Crystal & Case & Functional & Atomic volume [Å³/atom] & expt. \\
\hline
L21 Ni2CuSn & +3% [110] uniaxial strain & optB88-vdW & 13.6 & unstrained Ni2CuSn (Fm-3m): volume 13.05 Å³/atom (diffraction) \\